Computed values

rev-vdW-DF2 run on 1T-NbS2 (P-3m1) finished: density of states within about 0.4 eV of the Fermi energy = 0.513 states/eV per atom
DFT-PBEsol run on ScSe (P63/mmc) finished: density of states within about 0.4 eV of the Fermi energy = 0.478 states/eV per atom
DFT-r2SCAN run on Mo2Fe3Co2Ni3 (Pc), 2 + 2 superlattice (remark: doubtful: it relaxed to a cell whose proportions differ from the given one's by over 8%) finished: density of states within about 0.4 eV of the Fermi energy = 0.724 states/eV per atom, spin polarization P close to the Fermi level = -37.35 %, largest on-site spin moment = 2.874 μB
DFT-PBEsol run on ordered Zr₀.₅Ti₀.₅PtNiCd (P-4m2, tetragonal), (2+2) SL finished: density of states within about 0.4 eV of the Fermi energy = 0.741 states/eV per atom
r2SCAN+SOC run on Pt₂Al (I4/mmm, tetragonal) finished: density of states within about 0.4 eV of the Fermi energy = 0.339 states/eV per atom
LAK run on Nb₄Cr₂IrRh (P4/mmm, tetragonal), (1+1) SL finished: density of states within about 0.4 eV of the Fermi energy = 0.688 states/eV per atom
DFT (LDA) run on isoferroplatinum (FePt₃) (remark: not the ground state) finished: density of states within about 0.4 eV of the Fermi energy = 1.133 states/eV per atom, spin polarization P close to the Fermi level = -38.39 %, largest on-site spin moment = 2.955 μB, MAE (positive for easy axis) = 0.000 meV atom⁻¹, E_MCA/V (easy axis positive) = 0.000 MJ/m³, orbital moment of the most magnetic element = 0.113 μB; vs expt.: ordered moment = 3.3 μB (for Fe, in the phase with alternating ferromagnetic (110) sheets, on a bulk sample); FePt3 (chemically disordered, Fm-3m): magnetic anisotropy constant = 0.006 MJ/m³ (film, uniaxial Ku, disordered by ion irradiation)
MS-B86bl run on TiNbC (P3m1, trigonal), (3+3) SL finished: density of states within about 0.4 eV of the Fermi energy = 0.717 states/eV per atom
DFT-PBEsol run on Mn2Mo2Fe (P4/m), 1 + 1 superlattice finished: density of states within about 0.4 eV of the Fermi energy = 1.074 states/eV per atom, spin polarization P close to the Fermi level = 27.84 %, largest on-site spin moment = 2.522 μB
DFT (LDA) run on Nb2Co4AlGa (P4/mmm), 1 + 1 superlattice finished: density of states within about 0.4 eV of the Fermi energy = 0.768 states/eV per atom, spin polarization P close to the Fermi level = -2.18 %, largest on-site spin moment = 0.809 μB
LAK run on ZrTaV₂GeSi (P4mm, tetragonal), (1+1) SL finished: density of states within about 0.4 eV of the Fermi energy = 0.415 states/eV per atom
DFT (LDA) run on HfNbCS (P-6m2, hexagonal) finished: density of states within about 0.4 eV of the Fermi energy = 0.346 states/eV per atom
DFT-HSE06 run on IrPtSi₂ (P2₁/c, monoclinic), (2+2) SL finished: density of states within about 0.4 eV of the Fermi energy = 0.118 states/eV per atom
DFT-PBEsol run on FeCo₃Al₂ (P4/mmm, tetragonal) finished: density of states within about 0.4 eV of the Fermi energy = 0.508 states/eV per atom, spin polarization P close to the Fermi level = -11.20 %, largest on-site spin moment = 2.765 μB
DFT-HSE06 run on CaGeN (P4/nmm, tetragonal) finished: density of states within about 0.4 eV of the Fermi energy = 0.139 states/eV per atom, GH = 56.47 GPa, VRH Young's modulus = 139.9 GPa, single-crystal elastic constant C11 = 128.7 GPa, single-crystal elastic constant C12 = 65.53 GPa, single-crystal elastic constant C13 = 38.55 GPa
vdW-DF run on orthorhombic Cu₂GeSe₃ (Imm2, orthorhombic) finished: density of states within about 0.4 eV of the Fermi energy = 0.198 states/eV per atom
HSE12s run on ZrSn (Cmcm) finished: density of states within about 0.4 eV of the Fermi energy = 0.395 states/eV per atom
DFT-PBEsol run on Co₂PtPdCuSi (P-4m2, tetragonal), (4+4) SL finished: density of states within about 0.4 eV of the Fermi energy = 0.999 states/eV per atom, spin polarization P close to the Fermi level = -60.82 %, largest on-site spin moment = 1.913 μB
HSE12 run on tetragonal CrB (remark: doubtful: a missing or small moment may come from starting with too little spin, or none) finished: density of states within about 0.4 eV of the Fermi energy = 0.352 states/eV per atom
rMGGAC run on Co4Al4GaGe (P-3m1), 1 + 1 superlattice finished: density of states within about 0.4 eV of the Fermi energy = 0.695 states/eV per atom
MS-PBEl run on Ag2In2SeSTe2 (R3m), 2 + 2 superlattice finished: density of states within about 0.4 eV of the Fermi energy = 0.285 states/eV per atom
DFT-r2SCAN run on Cd2TeSSe4 (C2/m), 2 + 2 superlattice (remark: doubtful: the k-mesh, or the interpolation on it, may be too coarse) finished: density of states within about 0.4 eV of the Fermi energy = 0.132 states/eV per atom
LDA+SOC run on VTe2 (P-3m1) finished: density of states within about 0.4 eV of the Fermi energy = 1.009 states/eV per atom, largest on-site spin moment = 1.024 μB, largest magnitude of the atomic orbital moment μL = 0.016 μB
revTPSS run on TaNbV2Cr2 (Imm2), 1 + 1 superlattice finished: density of states within about 0.4 eV of the Fermi energy = 0.606 states/eV per atom
BLYP run on Ni₂Sn₃ (P-3m1, trigonal) finished: density of states within about 0.4 eV of the Fermi energy = 0.535 states/eV per atom
DFT-r2SCAN run on SrAuSnPb (C2/m, monoclinic), (2+2) SL finished: density of states within about 0.4 eV of the Fermi energy = 0.356 states/eV per atom
DFT-PBEsol run on MoCr₂ (Fd-3m, cubic) finished: density of states within about 0.4 eV of the Fermi energy = 1.349 states/eV per atom
DFT-PBEsol run on Cd2ScN (R-3m) finished: density of states within about 0.4 eV of the Fermi energy = 0.670 states/eV per atom
DFT-PBEsol run on cubic ZrC finished: density of states within about 0.4 eV of the Fermi energy = 0.164 states/eV per atom, GH = 170.1 GPa, VRH Young's modulus = 411.9 GPa, single-crystal elastic constant C11 = 498.8 GPa, single-crystal elastic constant C12 = 106.4 GPa, single-crystal elastic constant C44 = 154.7 GPa; vs expt.: shear modulus = 172 GPa (single crystal, 298 K), Young's modulus = 390 GPa (293 K), C11 = 472 GPa (cubic, single crystal, 298 K), C12 = 98.7 GPa (single crystal, 298 K, carbon-deficient, ZrC0.89 to ZrC0.94), C44 = 159.3 GPa (cubic, single crystal, 298 K)
DFT-PBEsol run on AlB₂ (P6/mmm, hexagonal) finished: density of states within about 0.4 eV of the Fermi energy = 0.126 states/eV per atom
DFT-PBEsol run on Au₆CuPdIn₂ (P3m1, trigonal), (1+1) SL finished: density of states within about 0.4 eV of the Fermi energy = 0.355 states/eV per atom
DFT-PBEsol run on Sc3Sb2Te (P-3m1) finished: density of states within about 0.4 eV of the Fermi energy = 0.413 states/eV per atom